DFT results

At the DFT-PBEsol level, SnSiO4 in Cmmm shows a cell length a of 6.276 angstrom, a unit cell dimension b of 6.437 angstrom, a unit-cell edge length c of 2.956 angstrom, a density of 5.862 g cm⁻³, an avg. NN distance rNN of 1.839 angstrom and an average nearest-neighbor distance around Sn (CN = 6) of 2.040 angstrom.
At the PBE+D3(BJ) level, monoclinic BiSbTe3 in Cm shows a cell length a of 20.23 angstrom, a unit cell dimension b of 4.327 angstrom, a unit-cell edge length c of 14.17 angstrom, a density of 7.276 g cm⁻³, an avg. NN distance rNN of 3.051 angstrom and a lattice parameter β (conventional cell) of 128.0 deg.
According to DFT-r2SCAN, ScY2AlO6 in P-6m2 has a cell length a of 3.525 angstrom, a unit-cell edge length c of 11.77 angstrom, a density of 4.536 g cm⁻³, an avg. NN distance rNN of 2.012 angstrom and a shortest interatomic distance d_min of 1.782 angstrom.
At the DFT-r2SCAN level, orthorhombic WMo2Si6 in C222 shows a cell length a of 4.585 angstrom, a unit cell dimension b of 7.936 angstrom and a unit-cell edge length c of 6.586 angstrom.
At the DFT-r2SCAN level, N-site C (next to 2 Ta and 4 W) in orthorhombic TaWN2 in Pmm2 (16.7% C) shows a cell length a of 2.864 angstrom, a unit cell dimension b of 8.736 angstrom, a unit-cell edge length c of 5.039 angstrom, a mean distance between the dopant and its 6 nearest neighbours of 2.199 angstrom and a volume change per atom of 0.399 %.
According to PBE+D3(BJ), S-site Cl in 2H-WS2 (under +2% of biaxial strain in the (0001) plane, 1 in 16) has a cell length a of 3.217 angstrom, a unit-cell edge length c of 12.06 angstrom, a mean distance between the dopant and its 3 nearest neighbours of 2.536 angstrom and a volume change per atom of 0.070 %.
When MgCu2 (Fd-3m) is measured, a = 7.08 Å (C15) and the density is 5.7924 g/cm³ (single crystal, 200 K). At the DFT (LDA) level, MgCu2 in Fd-3m shows a cell length a of 6.854 angstrom, a density of 6.247 g cm⁻³, an avg. NN distance rNN of 2.563 angstrom and an average nearest-neighbor distance around Cu (CN = 6) of 2.423 angstrom.
At the DFT-PBEsol level, Zn-site Al (next to 5 Pt and 1 Zn) in monoclinic Pt3Zn3Ge2 in Pm (1 in 12) shows a cell length a of 5.467 angstrom, a unit cell dimension b of 3.915 angstrom, a unit-cell edge length c of 5.856 angstrom, a mean distance between the dopant and its 6 nearest neighbours of 2.576 angstrom and a volume change per atom of 0.271 %.
At the DFT-r2SCAN level, Ta-site Zr in monoclinic TaNbO5 in P2/m (1 in 4) shows a cell length a of 3.866 angstrom, a unit cell dimension b of 7.722 angstrom, a unit-cell edge length c of 6.795 angstrom, a mean distance between the dopant and its 6 nearest neighbours of 2.084 angstrom and a volume change per atom of 1.495 %.
According to DFT-PBEsol, tetragonal Fe5Co2Pt2Ni in P4/mmm has a cell length a of 2.664 angstrom and a unit-cell edge length c of 16.81 angstrom.
Measurements on BaSi (Cmcm) find a = 5.028, b = 11.929, c = 4.131 Å (diffraction, on the paper's own axes) and a density of 4.433 g/cm³ (X-ray). According to DFT-PBE, orthorhombic BaSi in Cmcm has a cell length a of 5.042 angstrom, a unit cell dimension b of 12.12 angstrom, a unit-cell edge length c of 4.148 angstrom, a density of 4.334 g cm⁻³, an avg. NN distance rNN of 2.957 angstrom and a shortest interatomic distance d_min of 2.501 angstrom.
At the DFT-PBEsol level, monoclinic Ge2BiSbTe5 in Cm shows a cell length a of 13.46 angstrom, a unit cell dimension b of 6.052 angstrom and a unit-cell edge length c of 9.476 angstrom.
Experimentally, ThRu3B2 (P6/mmm) has a = 5.526 Å (hexagonal CeCo3B2 type). According to DFT-r2SCAN, hexagonal ThRu3B2 in P6/mmm has a cell length a of 5.516 angstrom and a unit-cell edge length c of 3.074 angstrom.
According to DFT-PBEsol, Ti-site Sc in tetragonal TiRuNiAl in P4mm (25% Sc) has a cell length a of 3.050 angstrom, a unit-cell edge length c of 5.743 angstrom, a mean distance between the dopant and its 14 nearest neighbours of 2.793 angstrom and a volume change per atom of 1.792 %.
At the DFT-PBEsol level, TlBiSeTe in R3m shows a cell length a of 4.369 angstrom, a unit-cell edge length c of 22.68 angstrom, a density of 8.240 g cm⁻³, an avg. NN distance rNN of 3.057 angstrom and a shortest interatomic distance d_min of 2.994 angstrom.
At the DFT-r2SCAN level, GaAlN2 in R3m shows a cell length a of 3.135 angstrom and a unit-cell edge length c of 61.45 angstrom.
At the DFT-r2SCAN level, Al-site Pb (site 3 of 5) in rhombohedral Al5P2As3 in R3m (1 in 15) shows a cell length a of 3.991 angstrom, a unit-cell edge length c of 48.86 angstrom, a mean distance between the dopant and its 4 nearest neighbours of 2.733 angstrom and a volume change per atom of 2.688 %.
At the PBE+D3(BJ) level, HfVS4 in P2/m shows a cell length a of 5.583 angstrom, a unit cell dimension b of 3.416 angstrom, a unit-cell edge length c of 5.934 angstrom, a density of 5.249 g cm⁻³, an avg. NN distance rNN of 2.416 angstrom and a lattice parameter β (conventional cell) of 90.13 deg.
In experiments on AgTaO3 (perovskite type), the density is 9.244 g/cm³ (X-ray cell volume). At the DFT-PBEsol level, AgTaO3 in R-3c shows a cell length a of 5.482 angstrom, a unit-cell edge length c of 13.83 angstrom, a density of 9.323 g cm⁻³, an avg. NN distance rNN of 2.068 angstrom and a shortest interatomic distance d_min of 1.994 angstrom.
At the DFT-PBE level, In substituting for Sn (next to 3 Co and 3 Cu) in CoAuCu2Sn4 in P3m1 (6.25% In) shows a cell length a of 4.128 angstrom, a unit-cell edge length c of 10.66 angstrom, a mean distance between the dopant and its 6 nearest neighbours of 2.731 angstrom and a volume change per atom of 0.100 %.
According to DFT-PBEsol, Cd-site Cu in rhombohedral MgCdSTe in R3m (1 in 7) has a cell length a of 4.229 angstrom, a unit-cell edge length c of 21.32 angstrom, a mean distance between the dopant and its 4 nearest neighbours of 2.410 angstrom and a volume change per atom of -2.900 %.
At the DFT-PBEsol level, tetragonal Pb2Si3Ge5 in I-4m2 shows a cell length a of 4.101 angstrom and a unit-cell edge length c of 29.60 angstrom.
In experiments on LaCl3 (P63/m), a = 7.48, c = 4.38 Å (Y(OH)3 type) and the density is 3.85 g/cm³ (Ce-activated). According to DFT-PBE, hexagonal LaCl3 in P63/m has a cell length a of 7.604 angstrom, a unit-cell edge length c of 4.379 angstrom, a density of 3.714 g cm⁻³, an avg. NN distance rNN of 2.960 angstrom and a shortest interatomic distance d_min of 2.960 angstrom.
Measurements on YZnAsO (P4/nmm) find a = 3.942, c = 8.84 Å (single crystal, single-crystal X-ray diffraction). At the DFT-PBE level, tetragonal YZnAsO in P4/nmm shows a cell length a of 3.965 angstrom and a unit-cell edge length c of 8.938 angstrom.
When CsI (Fm-3m) is measured, a = 7.66 Å (β, rock-salt). At the DFT-PBEsol level, CsI in Fm-3m shows a cell length a of 7.646 angstrom.
At the DFT-PBE level, Au substituting for Hg in MgHgS2 in P-4m2 (1 in 8) shows a cell length a of 4.132 angstrom, a unit-cell edge length c of 5.775 angstrom, a mean distance between the dopant and its 4 nearest neighbours of 2.506 angstrom and a volume change per atom of -0.870 %.
According to DFT-PBEsol, Sb-site Cd in rhombohedral Pt2Bi3Sb in R-3 (1 in 4) has a cell length a of 9.311 angstrom, a unit-cell edge length c of 11.82 angstrom, a mean distance between the dopant and its 4 nearest neighbours of 2.855 angstrom and a volume change per atom of 0.270 %.
According to DFT (LDA), tetragonal Pt3Fe in P4/mmm has a cell length a of 3.842 angstrom and a unit-cell edge length c of 3.805 angstrom.
According to PBE+D3(BJ), trigonal Ga4TeSe2S in P3m1 has a cell length a of 3.809 angstrom and a unit-cell edge length c of 15.96 angstrom.
At the DFT-PBEsol level, orthorhombic Mn2Fe3 in Fmmm shows a cell length a of 2.759 angstrom, a unit cell dimension b of 3.908 angstrom, a unit-cell edge length c of 19.87 angstrom, a density of 8.603 g cm⁻³, an avg. NN distance rNN of 2.392 angstrom and a shortest interatomic distance d_min of 2.392 angstrom.
At the DFT-r2SCAN level, Nb-site Sb in trigonal TaNbC2 in P-3m1 (12.5% Sb) shows a cell length a of 3.702 angstrom, a unit-cell edge length c of 8.947 angstrom, a mean distance between the dopant and its 5 nearest neighbours of 2.204 angstrom and a volume change per atom of 1.125 %.
Measurements on CuAl (body-centered orthorhombic) find a density of 5.13 g/cm³. According to DFT-r2SCAN, rhombohedral CuAl in R-3m has a cell length a of 2.742 angstrom, a unit-cell edge length c of 12.28 angstrom, a density of 5.642 g cm⁻³, an avg. NN distance rNN of 2.587 angstrom and a shortest interatomic distance d_min of 2.587 angstrom.